- AgCu3S2 (R-3m): optB88-vdW density of states within about 0.2 eV of the Fermi energy 0.146 states/eV per atom
- CaCuO2 (Cmmm, No. 65), external pressure of 16 GPa: PBEsol density of states within about 0.2 eV of the Fermi energy 0.257 states/eV per atom
- Ir2Co3PtAl2 (Pmmm, No. 47): r²SCAN+rVV10 density of states within about 0.2 eV of the Fermi energy 0.481 states/eV per atom, spin polarization P close to the Fermi level -40.31 %, maximum site-projected spin moment 1.971 μ_B
- YSc4Pt5 (P4/mmm, No. 123): PBEsol (remark: doubtful) density of states within about 0.2 eV of the Fermi energy 0.513 states/eV per atom
- BaRu2SiP (I4mm), -3% uniaxial strain along [001], other dimensions held: r²SCAN+SOC density of states within about 0.2 eV of the Fermi energy 0.388 states/eV per atom, strain energy per atom 4.325 meV atom⁻¹, longitudinal stress in uniaxial tension (+) or compression (−) -2.434 GPa
- IrNi4 (Immm, No. 71): BLYP density of states within about 0.2 eV of the Fermi energy 1.672 states/eV per atom, spin polarization P close to the Fermi level -25.15 %, maximum site-projected spin moment 0.574 μ_B
- Ti4Al3 (P6/mmm, No. 191), uniaxial strain ε = -1% along [11-20]: HSE06 density of states within about 0.2 eV of the Fermi energy 0.385 states/eV per atom, strain energy per atom 1.312 meV atom⁻¹, longitudinal stress in uniaxial tension (+) or compression (−) -2.694 GPa
- CuPt4Ag3 (P3m1): MS-B86bl density of states within about 0.2 eV of the Fermi energy 0.903 states/eV per atom
- Sc3CoIn (P63/mmc): r²SCAN-L density of states within about 0.2 eV of the Fermi energy 0.948 states/eV per atom
- Hf5Te4 (I4/m, No. 87): LDA density of states within about 0.2 eV of the Fermi energy 0.561 states/eV per atom
- Heusler Mn2VAl: LDA density of states within about 0.2 eV of the Fermi energy 0.863 states/eV per atom, Fermi velocity averaged over the Fermi surface 2.270 10⁵ m/s, spin polarization P close to the Fermi level -53.89 %, maximum site-projected spin moment 1.124 μ_B [experiment: ordered moment = 1.5 μB (for Mn, give or take 0.3, by neutron diffraction)]
- Nb3TaVN5 (Cm, No. 8), ε_biax = +2% in the (001) plane, all other strains zero: PBEsol (remark: doubtful: the average over energy may be far from the value at the Fermi level itself, and can even change the other way) density of states within about 0.2 eV of the Fermi energy 0.141 states/eV per atom
- Gd2NBi (P4/nmm, No. 129): PBEsol+SOC density of states within about 0.2 eV of the Fermi energy 0.216 states/eV per atom, maximum site-projected spin moment 6.776 μ_B, magnitude of the largest atomic orbital magnetic moment 0.051 μ_B
- Ag2Cu2Al (Imm2), -3% uniaxial strain along [100]: SG4 density of states within about 0.2 eV of the Fermi energy 0.271 states/eV per atom
- Ni5LiP (P4/mmm, No. 123): r²SCAN+rVV10 density of states within about 0.2 eV of the Fermi energy 0.812 states/eV per atom, spin polarization P close to the Fermi level -58.26 %, maximum site-projected spin moment 0.496 μ_B
- HgBi2 (P-3m1): r²SCAN (remark: doubtful: it relaxed to a cell whose proportions differ from the given one's by over 8%) density of states within about 0.2 eV of the Fermi energy 0.247 states/eV per atom, Fermi velocity averaged over the Fermi surface 6.669 10⁵ m/s
- ScZr4TiGe4 (P4/m): PBEsol density of states within about 0.2 eV of the Fermi energy 0.965 states/eV per atom, Voigt–Reuss–Hill shear modulus 81.84 GPa, Young's modulus (Voigt–Reuss–Hill average) 202.7 GPa, c11 230.4 GPa, c12 73.86 GPa, c13 88.45 GPa
- RuRhCo2Al4 (I4/mmm, No. 139), +0.75% biaxial strain parallel to (001): SCAN+rVV10 (remark: doubtful: the average over energy may be far from the value at the Fermi level itself, and can even change the other way) density of states within about 0.2 eV of the Fermi energy 0.240 states/eV per atom
- Pd4PtS (C2/m, No. 12): PBEsol density of states within about 0.2 eV of the Fermi energy 0.828 states/eV per atom
- Pt2In (P6_3/mmc, No. 194): AM05 density of states within about 0.2 eV of the Fermi energy 0.311 states/eV per atom
- Pd3In (Pm-3m, No. 221): r²SCAN density of states within about 0.2 eV of the Fermi energy 0.756 states/eV per atom, Fermi velocity averaged over the Fermi surface 3.695 10⁵ m/s
- CuIn2Bi (R3m, No. 160), external pressure of 1.5 GPa: WC density of states within about 0.2 eV of the Fermi energy 0.430 states/eV per atom, Fermi velocity averaged over the Fermi surface 9.326 10⁵ m/s
- Ca2TaPt4Si3 (P-4m2, No. 115): MS2 density of states within about 0.2 eV of the Fermi energy 0.650 states/eV per atom
- WSn2S5Se (Cm, No. 8): vdW-DF-cx density of states within about 0.2 eV of the Fermi energy 0.237 states/eV per atom
- TiNb4 (C2/m, No. 12), +1.6% axial strain along [100] at fixed cross-section: r²SCAN+rVV10 density of states within about 0.2 eV of the Fermi energy 1.328 states/eV per atom
- ScIr2Cd (Fm-3m): PBEsol density of states within about 0.2 eV of the Fermi energy 0.537 states/eV per atom, Fermi velocity averaged over the Fermi surface 5.862 10⁵ m/s, Voigt–Reuss–Hill shear modulus 64.68 GPa, Young's modulus (Voigt–Reuss–Hill average) 174.1 GPa, c11 227.2 GPa, c12 169.4 GPa
- NiAg2Cu2Al5 (Cm, No. 8): r²SCAN+rVV10 density of states within about 0.2 eV of the Fermi energy 0.229 states/eV per atom
- TaW2 (Fd-3m): PBEsol density of states within about 0.2 eV of the Fermi energy 0.920 states/eV per atom, Voigt–Reuss–Hill shear modulus 89.51 GPa, Young's modulus (Voigt–Reuss–Hill average) 242.2 GPa, c11 365.3 GPa, c12 229.7 GPa, c44 107.8 GPa
- Sc4RuPd2Zn (R-3m, No. 166): TM (remark: doubtful: the k-mesh, or the interpolation on it, may be too coarse) density of states within about 0.2 eV of the Fermi energy 0.566 states/eV per atom
- TaAl2C2 (P6_3/mmc, No. 194): LDA density of states within about 0.2 eV of the Fermi energy 0.247 states/eV per atom
- VNi5As (P4/mmm, No. 123): PBEsol+SOC density of states within about 0.2 eV of the Fermi energy 0.980 states/eV per atom, maximum site-projected spin moment 0.652 μ_B, magnitude of the largest atomic orbital magnetic moment 0.005 μ_B
- Ta3NbW2Co2 (Pmm2, No. 25), in the Ta3NbW2Ru2 lattice: r²SCAN density of states within about 0.2 eV of the Fermi energy 0.716 states/eV per atom, spin polarization P close to the Fermi level 45.37 %, maximum site-projected spin moment 1.625 μ_B